Simulation summary

Crystal	Space group	System	expt.	Theory	Remark	Result
Nb2C	P-3m1	-	a = 3.128, c = 4.974 Å (Mo2C type, pseudohexagonal), density = 7.85 g/cm³ (Mo2C type, x-ray)	PBEsol	-	lattice constant a 3.110 Å; lattice constant c 4.947 Å; density 7.927 g/cm³; mean distance to the nearest neighbour 2.180 Å; shortest distance from C to its first shell of neighbours 2.180 Å; longest distance from C to its first shell of neighbours 2.180 Å
ordered Sn0.5Si0.5O2	R-3m	at 4 GPa	-	r²SCAN	-	mean electron mass 0.60 electron masses
BaCdPF	P4/nmm	-	-	PBE	-	volume 23 Å³ per atom
mercury sulfide (HgS)	P63mc	-	HgS (trigonal, red, P3121): density = 8.1 g/cm³ (293 K)	PBE	-	density 7.145 g/cm³; mean distance to the nearest neighbour 2.598 Å; lattice constant a 4.244 Å; lattice constant c 27.73 Å; mean distance from the Hg site to its 4 nearest neighbours 2.599 Å
Ti-Ta compound TiTa	R-3m	-	-	PBEsol	-	density 10.90 g/cm³; mean distance to the nearest neighbour 2.907 Å; lattice constant a 2.913 Å; lattice constant c 14.23 Å; shortest distance from Ti to another atom 2.907 Å
lithium chromium oxide (Li2CrO3)	Cc	-	-	r²SCAN	doubtful: it includes the strain energy of another functional's geometry	energy of formation -2.2 eV per atom
ordered W0.5Mo0.5N	P-3m1	-	-	PBEsol	-	density of states within about 0.2 eV of the Fermi level 0.431 states/eV per atom; mean Fermi velocity 7.461 10⁵ m/s
titanium molybdenum nitride (TiMoN2)	R-3m	-	-	PBE	-	density of states within about 0.2 eV of the Fermi level 0.559 states/eV per atom; mean Fermi velocity 5.275 10⁵ m/s
NaMgHBr2	P2/m	-	-	PBE+D3(BJ)	-	calculated smallest direct gap 4.051 eV
L12 PtNi3	Pm-3m	on the lattice of MnNi3	-	PBE	-	density of states within about 0.2 eV of the Fermi level 1.577 states/eV per atom; spin polarisation near the Fermi level -61.38 %; shear modulus (Hill average) 114.7 GPa; Young's modulus (Hill average) 304.2 GPa; elastic constant C11 380.9 GPa; elastic constant C12 245.8 GPa
ytterbium selenide (YbSe)	Fm-3m	on the lattice of YbS	-	PBE	-	mean electron mass 0.29 electron masses
Ge2Sc2Te5	P3m1	-	-	LDA	-	volume 27 Å³ per atom
rubidium lithium barium selenide (RbLi2BaSe4)	I4mm	-	-	PET-OMat-S (machine-learned potential)	-	elastic constant C44 11.96 GPa
lithium strontium niobium oxide (LiSr3NbO6)	R-3c	-	-	revPBE	-	energy of formation -2.6 eV per atom
aluminum boride (AlB2)	P6/mmm	-	highest zone-centre phonon = 980 cm⁻¹ (hexagonal AlB2-type, Raman scattering)	r²SCAN	without LO-TO splitting	top optical phonon 1001 cm⁻¹
iron nickel oxide (Fe5NiO8)	R-3m	-0.5% biaxial strain in the (0001) plane	-	PBE	not the ground state; doubtful	net moment 1.1 μB per atom
Mn-Fe-Co-Ni compound MnFeCo3Ni3	P-4m2	+1% biaxial strain in the (001) plane	-	PBE	-	density of states within about 0.2 eV of the Fermi level 1.084 states/eV per atom; spin polarisation near the Fermi level -24.01 %; largest spin moment on one atom 2.927 μB; energy relative to the unstrained cell 1.288 meV/atom; mean in-plane stress, positive in tension 1.767 GPa
titanium vanadium oxide (TiVO4)	I-4m2	+2.25% shear strain between [110] and [001]	-	r²SCAN	-	net moment 0.2 μB per atom
diamond (C)	-	-1.5% biaxial strain in the (001) plane	-	GFN1-xTB (tight binding)	-	lowest optical phonon at the zone centre (negative if imaginary) 1346 cm⁻¹
Co-Fe compound CoFe	P-3m1	-	CoFe (Pm-3m): saturation moment per atom = 2.5 μB (0 K)	PBEsol	doubtful	net moment 0.0 μB per atom
C5Hf6N	P-3m1	-	-	vdW-DF-cx	doubtful: it includes the strain energy of another functional's geometry	energy of formation -1.3 eV per atom
zirconium vanadium nitride (Zr3VN4)	Pm-3m	+0.5% biaxial strain in the (001) plane	-	RPBE	-	net moment 0.0 μB per atom
Cs2RbBiF6	Fm-3m	-	volume = 22.96 Å³/atom (diffraction)	LDA	-	volume 22 Å³ per atom
hafnium zirconium titanium oxide (Hf2ZrTiO8)	I-42m	-	-	SevenNet-0 (machine-learned potential)	-	energy of formation -3.4 eV per atom
sodium lithium tantalum oxide (NaLiTa2O6)	R3	+3% uniaxial strain along [1-100], other dimensions held	-	PBEsol	-	mean distance to the nearest neighbour 1.995 Å; shortest distance from O to its first shell of neighbours 1.918 Å; longest distance from O to its first shell of neighbours 2.365 Å
NbO10Sb2Ta	Pm	-	-	PBE	-	mean distance from the Sb site to its 5 nearest neighbours 1.977 Å
Al3As2Sb	Cm	-	-	GLLB-SC	doubtful	hole mass (harmonic mean over directions) 0.418 m_e
La2PbTiO6	R-3	+3.6% biaxial strain in the (0001) plane, other dimensions held	-	MACE-MPA-0+D3(BJ) (machine-learned potential)	-	energy relative to the unstrained cell 38.79 meV/atom; mean in-plane stress, positive in tension 10.36 GPa
Ag-Bi compound AgBi3	Pm-3m	-	-	PBEsol	doubtful	mean Fermi velocity 5.878 10⁵ m/s
LaFeSi	P4/nmm	-	a = 4.11, c = 7.16 Å (tetragonal layered 111-type, powder X-ray diffraction)	PBEsol	-	lattice constant a 4.046 Å; lattice constant c 7.024 Å; density 6.437 g/cm³; mean distance to the nearest neighbour 2.530 Å; shortest distance from La to its first shell of neighbours 2.985 Å; longest distance from La to its first shell of neighbours 3.296 Å
Ge7S2Se6Sn	Pm	+1.6% biaxial strain in the (001) plane, other dimensions held	-	rev-vdW-DF2	doubtful	mean electron mass 0.27 electron masses
S2Se2SnTi	C2/m	+1% uniaxial strain along [010]	-	vdW-DF	-	calculated band gap 0.0 eV